Computed values

Within r²SCAN shifted to the HSE06 gap, Na2AcNpO6 (P21/c, #14) is found to have a refractive index at 589 nm (at 13° from c) of 2.07, a refractive index at 589 nm (at 22° from a) of 2.08 and a refractive index at 589 nm (along b) of 2.09.
Fr3La(PO4)2 (P-3m1, #164) was studied in r²SCAN shifted to the HSE06 gap, where its refractive index at 589 nm (across c) equals 1.74 and its refractive index at 589 nm (along c) equals 1.72.
Within r²SCAN+rVV10 shifted to the HSE06 gap, TlSmSe2 (R-3m, #166) is found to have a refractive index at 589 nm (across c) of 3.01 and a refractive index at 589 nm (along c) of 3.10.
Within r²SCAN+rVV10 shifted to the HSE06 gap, TcSe3O4 (Pm, #6) is found to have a refractive index at 589 nm (along b) of 1.89, a refractive index at 589 nm (perpendicular to the bc plane) of 2.63 and a refractive index at 589 nm (along c) of 2.80.
AgCrO2F2 (P21/m) was studied in r²SCAN+U shifted to the HSE06 gap, where its refractive index at 589 nm (at 32° from b) equals 2.44, its refractive index at 589 nm (at 28° from a) equals 2.52 and its refractive index at 589 nm (at 23° from c) equals 4.85.
SrY2S4 (I-42d, #122) was studied in r²SCAN shifted to the HSE06 gap, where its refractive index at 589 nm (across c) equals 2.66 and its refractive index at 589 nm (along c) equals 2.65.
Within r²SCAN+rVV10 shifted to the HSE06 gap, Mg2GeBr6 (P-31m, #162) is found to have a refractive index at 589 nm (across c) of 2.15 and a refractive index at 589 nm (along c) of 2.08.
Ag2ZnSiO4 (Pc) was studied in r²SCAN shifted to the HSE06 gap, where its refractive index at 589 nm (along b) equals 1.99, its refractive index at 589 nm (nearly perpendicular to the ab plane) equals 1.99 and its refractive index at 589 nm (at 7° from a) equals 2.00.
C4H20B6N2O14 (P-1) was studied in r²SCAN+rVV10 shifted to the HSE06 gap, where its refractive index at 589 nm (at 52° from a) equals 1.50, its refractive index at 589 nm (at 18° from c) equals 1.56 and its refractive index at 589 nm (at 31° from b) equals 1.58.
Within r²SCAN+rVV10 shifted to the HSE06 gap, RbCeMnS3 (Cmcm) is found to have a refractive index at 589 nm (along a) of 2.14, a refractive index at 589 nm (along b) of 1.96 and a refractive index at 589 nm (along c) of 2.14.
Cs3Sr2US6 (C2/m, #12) was studied in r²SCAN+rVV10 shifted to the HSE06 gap, where its refractive index at 589 nm (perpendicular to the ab plane) equals 2.11, its refractive index at 589 nm (along a) equals 2.13 and its refractive index at 589 nm (along b) equals 2.14.
Within r²SCAN+U shifted to the HSE06 gap, KCe2NbO6 (C2/m, #12) is found to have a refractive index at 589 nm (along b) of 2.02, a refractive index at 589 nm (along c) of 2.02 and a refractive index at 589 nm (perpendicular to the bc plane) of 2.05.
Within r²SCAN shifted to the HSE06 gap, CaF2 (P42/mnm) is found to have a refractive index at 589 nm (across c) of 1.41 and a refractive index at 589 nm (along c) of 1.43. In experiments on CaF2 (Fm-3m), the refractive index is 1.43 (mean index). In experiments on CaF2 (phase not stated), the refractive index is 1.434 (polycrystal, at 587.6 nm, hot-pressed, Irtran 3).
Cs2Ge3Br8 (C2/m, #12) was studied in r²SCAN+rVV10 shifted to the HSE06 gap, where its refractive index at 589 nm (at 4° from a) equals 2.12, its refractive index at 589 nm (along b) equals 2.14 and its refractive index at 589 nm (nearly perpendicular to the ab plane) equals 2.18.
KYVBr6 (P-31c, #163) was studied in r²SCAN+U+rVV10 shifted to the HSE06 gap, where its refractive index at 589 nm (across c) equals 1.83 and its refractive index at 589 nm (along c) equals 1.80.
Cs3PrTm2Se6 (C2/m, #12) was studied in r²SCAN+rVV10 shifted to the HSE06 gap, where its refractive index at 589 nm (perpendicular to the ab plane) equals 2.36, its refractive index at 589 nm (along b) equals 2.46 and its refractive index at 589 nm (along a) equals 2.46.
Within r²SCAN+rVV10 shifted to the HSE06 gap, C11H15LaO10 (P-1, #2) is found to have a refractive index at 589 nm (at 23° from a) of 1.59, a refractive index at 589 nm (at 34° from c) of 1.76 and a refractive index at 589 nm (at 41° from b) of 1.79.
Pb5Zr3Ti2O15 (Cm) was studied in r²SCAN shifted to the HSE06 gap, where its refractive index at 589 nm (at 6° from c) equals 2.39, its refractive index at 589 nm (nearly perpendicular to the bc plane) equals 2.47 and its refractive index at 589 nm (along b) equals 2.47. In the lab, PbZr0.6Ti0.4O3 (alloy, R3m) shows a refractive index of 2.45 (film, at 800 nm, ellipsometry).
RaRu2O6 (P-31m, #162) was studied in r²SCAN shifted to the HSE06 gap, where its refractive index at 589 nm (across c) equals 3.12 and its refractive index at 589 nm (along c) equals 2.38.
Within r²SCAN+rVV10 shifted to the HSE06 gap, Tl2Sc2PaS6 (C2/m, #12) is found to have a refractive index at 589 nm (at 3° from a) of 2.32, a refractive index at 589 nm (along b) of 2.32 and a refractive index at 589 nm (nearly perpendicular to the ab plane) of 2.50.
CsBC2F8 (P21/m) was studied in r²SCAN shifted to the HSE06 gap, where its refractive index at 589 nm (at 37° from a) equals 1.40, its refractive index at 589 nm (at 49° from c) equals 1.41 and its refractive index at 589 nm (along b) equals 1.42.
Within r²SCAN shifted to the HSE06 gap with spin–orbit coupling, BiGaTeO6 (P312, #149) is found to have a refractive index at 589 nm (across c) of 2.23 and a refractive index at 589 nm (along c) of 2.26.
C19H30I2N5Rh (P1) was studied in r²SCAN+rVV10 shifted to the HSE06 gap, where its refractive index at 589 nm (at 26° from b) equals 1.80, its refractive index at 589 nm (at 43° from c) equals 1.81 and its refractive index at 589 nm (at 39° from a) equals 1.87.
Within r²SCAN+rVV10 shifted to the HSE06 gap, K2NpSnSe4 (P2/m) is found to have a refractive index at 589 nm (at 18° from c) of 2.56, a refractive index at 589 nm (at 36° from a) of 2.61 and a refractive index at 589 nm (along b) of 3.19.
Within r²SCAN+U shifted to the HSE06 gap, Zn2MnO3 (Cc, #9) is found to have a refractive index at 589 nm (nearly perpendicular to the bc plane) of 2.15, a refractive index at 589 nm (along b) of 2.19 and a refractive index at 589 nm (at 5° from c) of 2.26.
Within r²SCAN+U shifted to the HSE06 gap, FeCr(PO4)2 (P21/m, #11) is found to have a refractive index at 589 nm (along b) of 1.88, a refractive index at 589 nm (at 41° from a) of 1.90 and a refractive index at 589 nm (at 42° from c) of 1.95.
C20H10ClFN2O (P-1) was studied in r²SCAN+rVV10 shifted to the HSE06 gap, where its refractive index at 589 nm (at 35° from a) equals 1.72, its refractive index at 589 nm (at 50° from c) equals 2.45 and its refractive index at 589 nm (at 48° from c) equals 2.83.
Within r²SCAN shifted to the HSE06 gap, CeMgTcN3 (P21/m, #11) is found to have a refractive index at 589 nm (along b) of 4.25, a refractive index at 589 nm (nearly perpendicular to the bc plane) of 3.22 and a refractive index at 589 nm (at 8° from c) of 4.31.
RbNa2PS4 (P-421c, #114) was studied in r²SCAN+rVV10 shifted to the HSE06 gap, where its refractive index at 589 nm (across c) equals 2.05 and its refractive index at 589 nm (along c) equals 2.02.
CaY2S4 (Pnma, #62) was studied in r²SCAN shifted to the HSE06 gap, where its refractive index at 589 nm (along a) equals 2.48, its refractive index at 589 nm (along b) equals 2.51 and its refractive index at 589 nm (along c) equals 2.42.
Ca6Ni5O15 (P21, #4) was studied in r²SCAN+U shifted to the HSE06 gap, where its refractive index at 589 nm (along b) equals 2.40, its refractive index at 589 nm (at 43° from a) equals 2.41 and its refractive index at 589 nm (at 38° from c) equals 2.69.
Within r²SCAN shifted to the HSE06 gap, Ca2HfTiO6 (P21/c) is found to have a refractive index at 589 nm (nearly perpendicular to the ab plane) of 2.13, a refractive index at 589 nm (at 8° from a) of 2.13 and a refractive index at 589 nm (along b) of 2.14.